Computed values

- hexagonal SnMn3 in P6_3/mmc, no. 194: DFT-r2SCAN D(E) averaged from about 0.2 eV below to about 0.2 eV above E_F 0.790 states/eV per atom, electron spin polarization in an energy window around E_F -52.90 %, highest spin moment of any atom 3.831 μB; vs experiment: ordered moment 3 μB (hexagonal, AB-stacked breathing kagome, for Mn, neutron diffraction)